DFT results

crystal; space group; system; functional; result; experimental value
hexagonal Fe₄Co₂TeSe₅; P-6m2, no. 187; (11-23) face; r2SCAN; specific surface energy 0.5 J m⁻²; -
Mg5Pd5Sb; Pmm2; -; r2SCAN+rVV10; total magnetic moment per atom 0.0 Bohr magnetons per atom; -
monoclinic TiZnCuCsS₄; Pc, no. 7; -; HSEsol; V/N 27 A^3/atom; -
monoclinic Sn₃WO₆ (tin tungsten oxide); P2₁/m, no. 11; -; HSE06; "computed smallest direct gap 3.39 eV; ρ 5.81 g/cm3; E_hull (compound itself excluded from the hull) 62 meV atom⁻¹"; -
rhombohedral Pb₃GeTe₃S; R3m, no. 160; -; r2SCAN+rVV10; incompressibility 32 GPa; -
orthorhombic BaLu₂ZnO₅ (barium lutetium zinc oxide); Pnma, no. 62; -; r2SCAN; "ρ 8.80 g/cm3; E_hull (compound itself excluded from the hull) 7 meV atom⁻¹; cohesive energy of the solid 6.07 eV atom⁻¹"; -
cubic Cs₃CoO₄ (cesium cobalt oxide); P2₁3, no. 198; element: O, hole: whole; r2SCAN, with a whole hole; "first-inflection energy of the oxygen K absorption edge with a full 1s core hole 528.8 eV; energy of the first absorption maximum at the oxygen K edge in the full-core-hole (FCH) approximation 529.2 eV; O K-edge XANES first-peak cross section (full core hole) 1.699 Mb; position of the most intense feature in the oxygen K-edge spectrum calculated with a full 1s hole 529.2 eV"; -
hexagonal YTaN₂ (yttrium tantalum nitride); P6₃/mmc, no. 194; -; r2SCAN; "G-modulus 175 GPa; Young's modulus of elasticity 429 GPa"; -
Ba4In8AsP7; P3m1; -; HSE06; computed band gap 0.7 eV; -
CaNiBN; P4/nmm; spin-orbit: if heavy; isotropic Eliashberg theory in r2SCAN; isotropic Migdal–Eliashberg critical temperature 0.3 K; superconducting temperature = 2.2 K (synthesized at high pressure)
Fe3Cr3W8N16; R-3m; -; r2SCAN; V/N 10 A^3/atom; -
tetragonal K₂UO₄ (potassium uranium oxide); I4/mmm, no. 139; -; HSE06; V/N 18 A^3/atom; volume = 17.62 Å³/atom (diffraction)